Crystal & Symmetry & Case & Method & Result & measured \\
\hline
Ba2ScTaO6 & P4/mmm & - & revPBE & calculated direct band gap 1.382 eV & Ba2ScTaO6 (Fm-3m): band gap = 4.66 eV (powder, diffuse reflectance) \\
Ba2AlNbO6 & Fm-3m & - & r²SCAN & orientationally averaged effective hole mass (harmonic average) 1.204 m_e & - \\
trigonal GeSiO$_4$ & P-3m1, trigonal & at a pressure of 6 GPa & rigid-ion Morse (force field) & atomic volume 18.1 Å^3/atom & - \\
cubic AgTaO$_3$ & Pm-3m, cubic & ε$_{biax}$ = -3% in the (001) plane, all other strains zero & HSE06@PBE & calculated bandgap energy 3.47 eV & - \\